formula, space group, case, method, remark, result, expt.
CuSn3O4, "P4mm, no. 99", "+1% biaxial strain in the (001) plane, other dimensions held", DFT (LDA), -, calculated bandgap energy 0.00 eV, -
V2AlO4, "I41/amd, no. 141", -1% biaxial strain in the (001) plane, DFT-PBE, doubtful, "near-Fermi-level density of states (DOS, window half-width ≈ 0.4 eV) 0.353 states/eV per atom", -
ZrPtGe, F-43m, -, GW (G0W0 from PBE), -, calculated minimum direct band gap 2.434 eV, -
CuZn5Te6, "P3m1, no. 156", -, DFT-PBEsol, -, calculated bandgap energy 0.00 eV, -
MoReSe4, -, "2D form, +0.8% uniaxial strain in its plane, at right angles to a shortest lattice vector", DFT-r2SCAN, -, "near-Fermi-level density of states (DOS, window half-width ≈ 0.2 eV) 0.460 states/eV per atom", -
MnNiV2O6, P-1, -, PBE+U, -, magnetization M 0.30 μ_B/atom, -
Ca3AlN3, "P4/mmm, no. 123", -, DFT-PBEsol, -, ρ 2.844 g/cm3; average nearest-neighbor distance ⟨dNN⟩ 2.093 Å; unit-cell edge length a 3.510 Å; unit-cell parameter c 8.967 Å; mean bond length between the Al site and its 2 nearest neighbours 1.761 Å, "Ca3AlN3 (monoclinic, P21/c): density = 2.993 g/cm³ (single crystal, calculated from X-ray cell)"
ScSi2TaO8, I-4m2, -, DFT-PBE, -, V/N 10.7 A^3/atom, -
Sr2ZrTiO6, Pmna, -, optB86b-vdW, doubtful, direction-averaged hole mass mh (harmonic mean) 8.751 m0, -
ordered W0.5Mo0.5S0.5Te1.5, "Pmc21, no. 26", "+3% biaxial strain in the (001) plane, other dimensions held", HSE06@PBE, "doubtful: the step to a band edge, which was taken from another method's bands, may not hold here", calculated minimum direct band gap 1.218 eV, -
ScGaP2O8, "P-4, no. 81", -, revPBE, -, V/N 18.2 A^3/atom, -
MnPbS2, "C2/m, no. 12", -, DFT-PBEsol, -, maximum site-projected spin moment 4.135 μ_B, -
ordered Si0.5Sn0.5, "P3m1, no. 156", -, DFT-PBE, doubtful: the gap is so narrow that the bands may be inverted, direction-averaged hole mass mh (harmonic mean) 0.072 m0, -
GaTaO4, "P1, no. 1", -, DFT-PBEsol, doubtful: it includes the strain energy of another functional's geometry, E_form -2.29 eV atom⁻¹, -
SnSi3O8, P3, at 1.5 GPa, DFT-PBEsol, -, electron effective mass 0.72 m0, -
CdPbO2, P21/m, -, DFT-PBEsol, -, E_form -0.94 eV atom⁻¹, -
CrMoCN, R3m, -, PET-OMat-S (machine-learned potential), -, V/N 9.6 A^3/atom, -
spinel CdAl2O4, Fd-3m, -1.6% uniaxial strain along [001], DFT-PBEsol, -, strain-induced change in total energy 0.988 meV/atom; uniaxial stress (tension positive) -1.763 GPa, -
ordered Sb2Se0.75Te0.25, "P3m1, no. 156", -, SCAN, doubtful, "near-Fermi-level density of states (DOS, window half-width ≈ 0.4 eV) 0.429 states/eV per atom", -
ZrMoN2, "P-3m1, no. 164", +2% biaxial strain in the (11-20) plane, DFT (LDA), -, V/N 10.9 A^3/atom, -
α-Al, -, -, DFT-PBEsol, -, Debye temperature (elastic) 441.3 K, Debye temperature = 428 K (compiled low-temperature limit)
Mg3Cd5O8, Pm, -, WC, -, calculated minimum direct band gap 0.255 eV, -
NaSn2, "Fd-3m, no. 227", -, SevenNet-0 (machine-learned potential), -, V/N 30.8 A^3/atom, "NaSn2 (C2/m): volume = 28.91 Å³/atom (150 K, diffraction)"
LaYO3, P-3m1, +1.5% biaxial strain in the (0001) plane, PET-OMat-S (machine-learned potential), -, strain-induced change in total energy 4.799 meV/atom; average in-plane stress (tensile positive) 3.270 GPa, -
TaS2, -, "2D form, -2% biaxial strain in its plane", PET-OMat-S (machine-learned potential), -, softest optical mode frequency at q = 0 (negative if unstable) 229.8 1/cm, -
Cs2PtBr6, "Fm-3m, no. 225", on the lattice of Cs2PtI6, DFT-r2SCAN, -, average nearest-neighbor distance ⟨dNN⟩ 2.857 Å; d_avg (Br site to first-shell neighbours) 2.500 Å, -
Ta5WC6, "Cmmm, no. 65", -1% uniaxial strain along [001], DFT-PBE, -, "near-Fermi-level density of states (DOS, window half-width ≈ 0.4 eV) 0.345 states/eV per atom; uniaxial stress (tension positive) -8.179 GPa", -
Mg2SiO4, Pbam, -, DFT-PBEsol, -, ρ 3.777 g/cm3; average nearest-neighbor distance ⟨dNN⟩ 1.869 Å; unit-cell edge length a 5.005 Å; unit cell dimension b 8.780 Å; unit-cell parameter c 2.815 Å; mean bond length between the Mg site and its 5 nearest neighbours 2.068 Å, "Mg2SiO4 (orthorhombic, Pnma): density = 3.21 g/cm³ (298 K)"
ordered TlCl0.5I0.5, -, "2D form, +6% biaxial strain in its plane", HSE06@PBE, doubtful, conduction band minimum below the vacuum level 2.73 eV, -
FeCoNi, "P3m1, no. 156", -, DFT-r2SCAN, -, magnetization M 1.74 μ_B/atom, "Fe0.3333Co0.3333Ni0.3333 (alloy, Fm-3m): saturation moment per atom = 1.7 μB (5 K, SQUID magnetometry)"
GeSe, -, "sheet, -0.5% biaxial strain in its plane", DFT-HSE06, -, calculated minimum direct band gap 3.324 eV, -
Pt2Co2GeSi3, Pm, -2.4% biaxial strain in the (001) plane, DFT-PBEsol, -, V/N 13.2 A^3/atom, -